TaPd$_{2}$ (#71), -1.5% [001] uniaxial strain by r²SCAN => cell volume per atom 15 Å^3/atom [measured: unstrained TaPd2 (Immm): volume = 15.36 Å³/atom (diffraction)]
SnBi$_{4}$Se$_{7}$ (#164) by vdW-DF-cx => cell volume per atom 28 Å^3/atom
Mg$_{5}$NbO$_{6}$ (#12) by r²SCAN (remark: doubtful: a missing or small moment may come from starting with too little spin, or none) => cell volume per atom 10 Å^3/atom
Cd$_{4}$MgZnSe$_{5}$Te (#8) by r²SCAN => cell volume per atom 28 Å^3/atom